At the optB88-vdW level, GeZr4S3Se7 (P3m1) shows an atomic volume of 25 Å3/atom. According to DFT (r2SCAN), ZrNbAlC (P-6m2) has an atomic volume of 16 Å3/atom. At the vdW-DF3-opt1 level, Cs3Au2I (P4/mmm) shows an atomic volume of 39 Å3/atom. At the PET-OMAD-S (machine-learned potential) level, WC-type ZrS (P-6m2) (+2% biaxial strain in the (10-10) plane) shows an atomic volume of 18 Å3/atom. In the lab, unstrained ZrS (P4/nmm) shows a volume of 19.88 Å³/atom (diffraction). According to DFT (r2SCAN), Ga2STe2 (I4_1md) has an atomic volume of 34 Å3/atom. According to PET-OMat-S (machine-learned potential), Sn4PbS2Se3 (Imm2) has an atomic volume of 27 Å3/atom. At the r2SCAN+D3(BJ)-ATM level, Ca8LiPd3 (P422) shows an atomic volume of 29 Å3/atom. According to optB88-vdW, Ba2Ag2SeTeF2 (P4mm) (under biaxial strain of +3% in the (100) plane) has an atomic volume of 25 Å3/atom. At the hybrid DFT (HSE06) level, Ba3SrPb2S8 (C2) shows an atomic volume of 30 Å3/atom. At the DFT (LDA) level, In3Ga5Se5S3 (P3m1) (under biaxial strain of +0.75% in the (0001) plane) shows an atomic volume of 24 Å3/atom. According to PET-OMAD-S+D3(BJ) (machine-learned potential), tetragonal scheelite BiVO4 has an atomic volume of 12 Å3/atom. Experiment gives BiVO4 (Pbcn) a volume of 13.44 Å³/atom (diffraction). At the DFT-PBEsol level, low quartz (SiO2) (uniaxial strain ε = +1% along [0001]) shows an atomic volume of 13 Å3/atom. In experiments on unstrained SiO2 (P3121), the volume is 12.56 Å³/atom (diffraction). According to DFT-PBEsol, Na2CdSnS3Se (Cm) has an atomic volume of 27 Å3/atom. According to DFT (LDA), AsAt3 (R-3) (1.5 GPa) has an atomic volume of 35 Å3/atom. At the r2SCAN+D3(BJ) level, CaAlGeH (P3m1) shows an atomic volume of 17 Å3/atom. According to DFT (r2SCAN), Cs2Na2HgP2 (R-3m) has an atomic volume of 36 Å3/atom. According to DFT (r2SCAN), Mg3Au2Cu (Cmmm) has an atomic volume of 17 Å3/atom. According to DFT (r2SCAN), MgZnO2 (I4_1/amd) (under biaxial strain of -0.75% in the (001) plane) has an atomic volume of 9 Å3/atom. At the PET-OMat-S (machine-learned potential) level, SrZnInGa2 (C2) shows an atomic volume of 23 Å3/atom. According to GFN1-xTB (tight binding), wurtzite InAs (P6_3mc) (uniaxial strain ε = -1.6% along [0001]) has an atomic volume of 28 Å3/atom. Experiment gives unstrained InAs (F-43m) a volume of 27.79 Å³/atom (diffraction). At the DFT (r2SCAN) level, Ba2SrSc (P4mm) shows an atomic volume of 50 Å3/atom. At the hybrid DFT (HSE06) level, NbSnSe2 (P-6m2) shows an atomic volume of 23 Å3/atom. According to DFT-PBEsol, Li2CaMgBr6 (R3) has an atomic volume of 25 Å3/atom. According to PET-OMat-S (machine-learned potential), GeSi3C4 (P-4m2) (uniaxial strain ε = +3% along [001]) has an atomic volume of 11 Å3/atom. At the HSE12 level, ZnSiAs2 (R3m) (6 GPa) shows an atomic volume of 20 Å3/atom. At the MACE-MPA-0 (machine-learned potential) level, Ba2OS (R-3m) shows an atomic volume of 27 Å3/atom. According to MACE-MPA-0 (machine-learned potential), GeSn5C2 (P3m1) has an atomic volume of 23 Å3/atom. According to PET-OMAD-S (machine-learned potential), L10 NbIr has an atomic volume of 16 Å3/atom. In the lab, it shows a volume of 15.65 Å³/atom (diffraction). At the hybrid DFT (HSE06) level, CaMn2As2 (P-3m1) (+2% biaxial strain in the (0001) plane) (remark: not the ground state) shows an atomic volume of 24 Å3/atom. According to DFT (r2SCAN), Si4GeSn3 (R3m) (under biaxial strain of +1% in the (0001) plane) has an atomic volume of 26 Å3/atom. According to rSCAN, K2InGaH4 (Amm2) has an atomic volume of 20 Å3/atom. According to MACE-MPA-0 (machine-learned potential), K2Li2PbO4 (C2/m) has an atomic volume of 14 Å3/atom.